We ran r2SCAN+D3(BJ)-ATM on triclinic ZrWSn2Se4S4 [P-1] and found that its average volume per atom is 24.5 A^3/atom. When orthorhombic Mo2PtNi [Pmm2] is calculated with BEEF-vdW, the E_f is -0.14 eV atom⁻¹. We ran PET-MAD-S 1.6+D3(BJ) (machine-learned potential) on Ga2SSe2 [Imm2] (remark: without LO-TO splitting) and found that its highest Γ-point phonon frequency is 384 cm-1. We ran PET-OMAD-S (machine-learned potential) on orthorhombic Al3P2As [Imm2] (+0.8% equibiaxial strain in (001)) and found that its average lattice thermal conductivity at 300 K is 38.42 W/m-K and its directionally averaged lattice thermal conductivity at 300 K without isotope scattering is 38.42 W/m-K. When TlSbF6 [C2/m] is calculated with HSE06 hybrid DFT, the theoretical E_gap is 5.46 eV. When rhombohedral Bi [R-3m] (+1.6% biaxial strain in the (11-20) plane, other dimensions held) is calculated with r2SCAN meta-GGA, the wavenumber of the lowest-lying optical phonon at the Brillouin zone centre (negative if imaginary) is 88.29 cm-1. When orthorhombic ordered Al0.4In0.6N [Imm2] is calculated with r2SCAN meta-GGA, the transverse acoustic velocity vT in polycrystalline form is 3.688 km s⁻¹ and the θD^el is 517.1 K. When rhombohedral cadmium cyanamide (CdCN2) [R-3m] (uniaxial [11-20] strain of +1.5%, laterally clamped) is calculated with r2SCAN meta-GGA (remark: without LO-TO splitting), the highest Γ-point phonon frequency is 2030 cm-1. We ran r2SCAN meta-GGA on InGaAsSb [P3m1] and found that its wavenumber of the lowest-lying optical phonon at the Brillouin zone centre (negative if imaginary) is 38.31 cm-1. When Be2Hg4TeSe5 [Cm] (-1.5% biaxial strain in the (001) plane) is calculated with r2SCAN meta-GGA, the strain energy per atom is 3.890 meV per atom and the average in-plane normal stress (+ tensile, − compressive) is -1.647 GPa. We ran evGW0@r2SCAN on MgO [Fm-3m] (+1% uniaxial strain along [001]) and found that its theoretical E_gap is 8.10 eV. In experiments on unstrained MgO (magnesia, Fm-3m), the band gap is 7.8 eV. When tetragonal Bi2Se2Te [I4/mmm] is calculated with HSE06 hybrid DFT, the average volume per atom is 30.0 A^3/atom. Experiment gives Bi2Se2Te (R-3m) a volume of 29.43 Å³/atom (diffraction). We ran rVV10 on ZrTeS4 [P2/m] (+5.4% shear strain between [100] and [010]) (remark: without LO-TO splitting) and found that its highest Γ-point phonon frequency is 303 cm-1. We ran MACE-MPA-0 (machine-learned potential) on orthorhombic ordered In0.6Al0.4P0.4As0.6 [Imm2] (+3% shear, axes [100] and [001]) and found that its strain energy per atom is 2.949 meV per atom and its shear stress is 1.221 GPa. When triclinic ordered NI0.5Br0.5Cl [P-1] is calculated with HSE06+D3(BJ), the effective mass of electrons is 1.50 m0. We ran B1WC on rhombohedral NaAlS2 [R-3m] and found that its wavenumber of the lowest-lying optical phonon at the Brillouin zone centre (negative if imaginary) is -106.5 cm-1. We ran r2SCAN meta-GGA on tetragonal In3PSb2 [I-4m2] and found that its wavenumber of the lowest-lying optical phonon at the Brillouin zone centre (negative if imaginary) is 39.81 cm-1, its average lattice thermal conductivity at 300 K is 10.67 W/m-K, its lattice thermal conductivity perpendicular to the c axis at 300 K is 11.51 W/m-K, its c-axis κ_lat at 300 K is 9.000 W/m-K and its directionally averaged lattice thermal conductivity at 300 K without isotope scattering is 10.72 W/m-K. When BeZnCdS2Se [P21] is calculated with r2SCAN meta-GGA, the effective mass of electrons is 0.22 m0. When tetragonal BaIr2P2 [I4/mmm] is calculated with WC, the density of states within about 0.2 eV of the Fermi energy is 0.526 states/eV per atom. When monoclinic KAgZn3O4 [Cm] (ε_biax = +2.4% in the (010) plane, all other strains zero) is calculated with r2SCAN meta-GGA, the wavenumber of the lowest-lying optical phonon at the Brillouin zone centre (negative if imaginary) is -42.30 cm-1. We ran HSE06 hybrid DFT on hexagonal Zr3C2Si [P63/mmc] and found that its theoretical E_gap is 0.00 eV. We ran PET-MAD-S 1.6 (machine-learned potential) on orthorhombic Cu2GeO3 [Imm2] and found that its average volume per atom is 11.9 A^3/atom. We ran DFT (PBEsol) on tetragonal Ta3W2Ru [P4/mmm] and found that its wavenumber of the lowest-lying optical phonon at the Brillouin zone centre (negative if imaginary) is 80.87 cm-1. We ran PBEsol on HSE06 bands with spin–orbit coupling on orthorhombic B3NP2 [Imm2] (remark: doubtful) and found that its μh (300 K, directional average) is 722.1 cm2/V·s and its mean transverse hole mobility μh (⊥ loading axis, T = 300 K) is 982.8 cm2/V·s.